First-principles data

MoNbCSi in No. 31; SevenNet-0 (machine-learned potential); volume: 13.4 Å³/atom
PbSnO3 in P4mm; GW (G0W0 from LDA); calculated smallest direct gap: 3.780 eV; vs observed: PbSnO3 (Fd-3m): band gap 2.8 eV (powder, UV-vis diffuse reflectance)
Pt2Au2CdGe in P-6m2, at 3 GPa; PW91; density of states within about 0.2 eV of the Fermi level: 0.391 states/eV per atom
WTa in No. 65; DFT (PBE); lowest optical phonon at the zone centre (negative if imaginary): 135.9 cm⁻¹